barium strontium vanadium oxide BaSr2V2O6 [C2/m] by PBE+U => largest spin moment on one atom 1.820 μB
Ag4Na4SSeTe2 [I4mm], biaxial ε∥ = +2.4%, (001) plane by r²SCAN => lattice constant a 6.293 Å, lattice constant c 14.38 Å, density 5.187 g/cm³, mean distance to the nearest neighbour 2.855 Å, shortest distance from Ag to its first shell of neighbours 2.720 Å, longest distance from Ag to its first shell of neighbours 3.226 Å
tantalum germanide Ta5Ge3 [P63/mcm] by PET-OMat-S (machine-learned potential) => volume 16.9 Å³ per atom
magnesium manganese zinc carbide Mg8Mn2Zn3C4 [Cmmm] by GGA-PBE => net magnetic moment 0.25 μB per atom
potassium platinum nickel hydride K4PtNiH4 [P4/mmm] by GGA-PBE (remark: doubtful: it includes the strain energy of another functional's geometry) => formation energy -0.13 eV per atom
rubidium manganese hydride RbMnH3 [Pm-3m] by r²SCAN => volume 13.3 Å³ per atom
GeSe, atomically thin sheet by GGA-PBEsol => lattice constant a 3.943 Å, lattice constant b 4.047 Å, mean distance to the nearest neighbour 2.504 Å, height between the outermost atoms 2.650 Å
titanium oxide TiO2 [P6422], biaxial ε∥ = -3%, (0001) plane by GGA-PBEsol => hole mass (harmonic mean over directions) 1.814 m_e, energy relative to the unstrained cell 7.717 meV/atom, mean in-plane stress, positive in tension -2.023 GPa [measured: unstrained TiO2 (anatase, I41/amd): hole mass = 0.8 m_e]
zinc-blende AsGa by r²SCAN => shear modulus (Hill average) 47.03 GPa, Young's modulus (Hill average) 116.5 GPa, elastic constant C11 118.4 GPa, elastic constant C12 52.12 GPa, elastic constant C44 59.46 GPa [measured: shear modulus = 46.6 GPa, Young's modulus = 120 GPa (zincblende), C11 = 122.1 GPa (zincblende), C12 = 53.8 GPa (zinc blende, 300 K), C44 = 59.4 GPa (at room temperature, on a single crystal)]
As2Ga5PSb2 [R3m] by PET-OMAD-S (machine-learned potential) => volume 24.4 Å³ per atom
Ge2SiSn [P31m], biaxial ε∥ = -1.5%, (0001) plane by GFN1-xTB (tight binding) => energy relative to the unstrained cell 4.394 meV/atom, mean in-plane stress, positive in tension -1.778 GPa
GeZnSn2O6 [R3] by HSE06@PBE => calculated band gap 2.92 eV
intermetallic NbW2 [I4/mmm], (001) biaxial strain, ε∥ = +1.6%, ε⊥ = 0 by r²SCAN => density of states within about 0.2 eV of the Fermi level 0.416 states/eV per atom
simple cubic Sn by GGA-PBEsol => density of states within about 0.2 eV of the Fermi level 0.559 states/eV per atom, mean Fermi velocity 13.37 10⁵ m/s
barium strontium niobium oxide Ba3SrNb2O9 [P63/mmc] by LAK => hole mass (harmonic mean over directions) 2.511 m_e
cubic BaO3Ti [Pm-3m] by AM05 => calculated smallest direct gap 1.844 eV [measured: band gap = 3.41 eV (thermal gap from high-temperature equilibrium conductivity (above 600 C), conductivity minimum vs PO2)]